{"formula": "VB2 (vanadium diboride)", "case": "(10-11)-oriented film, around 8 Å in thickness", "xc": "PBEsol", "average DOS within approximately ±0.2 eV of the Fermi level [states/eV per atom]": 0.366}
{"formula": "VNiP", "sg": "P-62m", "case": "Fe substituting for Ni, 1 in 9", "xc": "r2SCAN", "lattice parameter a [angstrom]": 5.802, "cell length c [angstrom]": 3.522, "⟨d_NN⟩ (dopant site, 12-fold coordination) [angstrom]": 2.518, "relative change in volume per atom [%]": -0.233}
{"formula": "Sc3Cu3SiGe2", "sg": "P-62m", "case": "(10-10) surface, 16.7 Å film", "xc": "PET-OMAD-S (machine-learned potential)", "specific surface energy [J m⁻²]": 1.77}
{"formula": "ScIn2CrO6", "sg": "R3", "xc": "AK13", "remark": "doubtful", "harmonic mean of the directional hole effective masses [m_0]": 3.745}
{"formula": "Sc2AlSi2", "sg": "C2/m", "case": "Ga substituting for Si, 1 in 12", "xc": "r2SCAN+rVV10+SOC", "average DOS within approximately ±0.4 eV of the Fermi level [states/eV per atom]": 0.458}
{"formula": "Pd7Au5", "sg": "C2/m", "xc": "PBEsol", "average DOS within approximately ±0.4 eV of the Fermi level [states/eV per atom]": 1.228, "shear modulus (VRH average) [GPa]": 44.51, "polycrystalline Young's modulus (Hill) [GPa]": 123.9, "Poisson's ratio (Hill)": 0.392, "longitudinal sound speed in the polycrystalline material [km/s]": 4.034, "polycrystalline transverse sound velocity [km/s]": 1.702}
{"formula": "GdSI", "sg": "Pmmn", "case": "sheet, 1 layer", "xc": "HSEsol", "electron affinity χ [eV]": 3.86}
{"formula": "monoclinic Ge4SSe3", "sg": "Pc, #7", "case": "neutral antisite selenium on the sulfur sublattice (Se_S), 32-atom supercell", "xc": "HSE06", "theoretical widest gap in the density of states around E_F [eV]": 1.405, "theoretical energy gap between occupied and unoccupied states [eV]": 1.405, "experimental value": "GeS0.25Se0.75 (alloy, Pnma): band gap = 1.27 eV (nanostructure, diffuse reflectance)"}
{"formula": "rhombohedral SrPuO4(11-20)", "sg": "R-3m, #166", "case": "film thickness 7.8 Å", "xc": "HSE06", "net magnetic moment μ [μ_B/atom]": 0.33}
{"formula": "orthorhombic K2TlBr3", "sg": "Immm, #71", "xc": "HSE06", "cell volume per atom [Å^3/atom]": 37.6}
{"formula": "trigonal GeBrAt", "sg": "P3m1, #156", "case": "neutral astatine-site vacancy (V_At), 27-atom supercell", "xc": "HLE17", "remark": "doubtful", "net spin magnetic moment per cell [μ_B]": 1}
{"formula": "stannite-type CZTS", "xc": "r2SCAN", "lattice parameter a [angstrom]": 5.405, "cell length c [angstrom]": 10.84, "experimental value": "a = 5.427, c = 10.848 Å (kesterite, powder, X-ray diffraction)"}
{"formula": "tetragonal Ti2NbSb(1 1 0)", "sg": "P4/mmm, #123", "case": "film thickness 4.9 Å", "xc": "PBEsol", "average DOS within approximately ±0.2 eV of the Fermi level [states/eV per atom]": 1.131}
{"formula": "HfZrIr3W", "sg": "R3m", "xc": "r2SCAN+D3(BJ)", "cell volume per atom [Å^3/atom]": 16.9}
{"formula": "rhombohedral La4ZnAl2(10-11)", "sg": "R-3m, #166", "case": "film thickness 8.9 Å", "xc": "r2SCAN", "average DOS within approximately ±0.2 eV of the Fermi level [states/eV per atom]": 0.838}
{"formula": "monoclinic Zr6Al2GaN3", "sg": "C2/m, #12", "xc": "r2SCAN", "mean nearest-neighbour (NN) distance of gallium for a coordination number of 12 [angstrom]": 3.102, "mean nearest-neighbour (NN) distance of aluminum for a coordination number of 12 [angstrom]": 3.104}
{"formula": "TaGeSb", "sg": "P4/nmm", "case": "(100) surface, 5.6 Å film", "xc": "LDA", "vacuum work function [eV]": 4.84}
{"formula": "orthorhombic Sc7AlN8", "sg": "Pmmm, #47", "case": "neutral scandium-site vacancy (V_Sc) (site 1 of 4), 32-atom supercell", "xc": "DD-PBE0", "remark": "doubtful: the moment doesn't fit the electron count, so bands are partly filled on this k-mesh", "theoretical widest gap in the density of states around E_F [eV]": 0.334, "theoretical energy gap between occupied and unoccupied states [eV]": 0.000, "net spin magnetic moment per cell [μ_B]": 1.75, "maximum spin magnetic moment on a single atom [μ_B]": 0.343}
{"formula": "tetragonal HfMn4As2(1 0 0)", "sg": "P42/mnm, #136", "case": "film thickness 10.4 Å", "xc": "rVV10", "remark": "doubtful", "vacuum work function [eV]": 4.43}
{"formula": "L12 PtNi3", "case": "gallium substitutional on platinum (Ga_Pt), 1 out of 8", "xc": "PBEsol+DMFT", "largest lasting magnetic moment of any d shell in the paramagnetic regime [μ_B]": 0.312, "instantaneous d-shell moment (maximum over sites) [μ_B]": 1.056}
{"formula": "monoclinic La6NO5(0 1 0)", "sg": "C2/m, #12", "case": "film thickness 10.9 Å", "xc": "HSE06", "remark": "doubtful: it includes the strain energy of another functional's geometry", "specific surface energy [J m⁻²]": 1.20}
{"formula": "MgScCu2", "sg": "P63/mmc", "xc": "PET-OMat-S (machine-learned potential)", "remark": "without LO-TO splitting", "ω_max(Γ) [cm^-1]": 295}
{"formula": "monoclinic La2Ti2O7 (lanthanum dititanate)", "sg": "C2/m, #12", "xc": "PBEsol", "remark": "without LO-TO splitting", "ω_max(Γ) [cm^-1]": 835}
{"formula": "BaInAlTe4", "sg": "P4/nbm", "xc": "PBEsol", "formation energy per atom [eV/atom]": -0.81}